| Crystal | Space group | System | Theory | Remark | Work function [eV] | lab value |
|---|---|---|---|---|---|---|
| BaNiS2 | P4/nmm | (100) surface, 4.3 Å film | DFT (PBEsol) | - | 4.0 | - |
| La₂Co₃ | Cmce, orthorhombic | (110) slab, thickness t = 8.5 Å | r2SCAN meta-GGA | - | 3.0 | - |
| Au₂CuSn₃ | P3̄m1, trigonal | (101̄0) slab, thickness t = 11.1 Å | DFT (PBE) | - | 4.3 | - |
| WMo | Cmmm | (100) surface, 6.3 Å film | vdW-DF-cx | - | 3.5 | - |
| 1T-vanadium ditelluride | P3̄m1, trigonal | two-dimensional (2D) nanosheet, 2-layer stack | rev-vdW-DF2 | - | 4.8 | VTe2 (P-3m1): work function = 4.7 eV (film, 1 layer, (001) face, 300 K, synchrotron photoemission) |
| LiTa₂S₄ | P3̄m1, trigonal | two-dimensional (2D) nanosheet, 1-layer | DFT-LDA | - | 6.0 | - |
| TiCo₂Mn | Fm3̄m, cubic | (110) slab, thickness t = 4.0 Å | r2SCAN meta-GGA | doubtful | 4.3 | - |
| AuAg6 | R-3 | (11-20) surface, 7.6 Å film | DFT (PBE) | - | 4.1 | - |
| WC-type tantalum monocarbide | P6̄m2, hexagonal | (112̄0) slab, thickness t = 9.1 Å | DFT (PBEsol) | - | 4.2 | TaC (Fm-3m): work function = 3.93 eV (298 K) |
| NbRh | P4/mmm | (110) surface, 6.0 Å film | DFT (PBEsol) | - | 4.5 | - |
| ferrite (iron) | - | (111) slab, thickness t = 10.6 Å | DFT (PBE) | - | 3.9 | work function = 4.81 eV (bcc, single crystal, (111) face, photoemission) |
| AgAl₅ | C2/m, monoclinic | (100) slab, thickness t = 7.0 Å | optB86b-vdW | - | 4.1 | - |
| ZrTaCN | R3m, rhombohedral | (112̄0) slab, thickness t = 9.6 Å | DFT (PBEsol) | - | 3.4 | - |
| GeTe | - | (100) film, about 12 Å thick, with Cd for the outermost Ge | DFT-LDA | - | 4.9 | - |
| Ti₃O₂ | R3̄c, rhombohedral | (101̄1) slab, thickness t = 8.4 Å | PBE+D2 | - | 2.9 | - |
| Cu₂STe | P4mm, tetragonal | two-dimensional (2D) nanosheet, 3-layer stack | PBE+D3(BJ) | doubtful | 6.0 | - |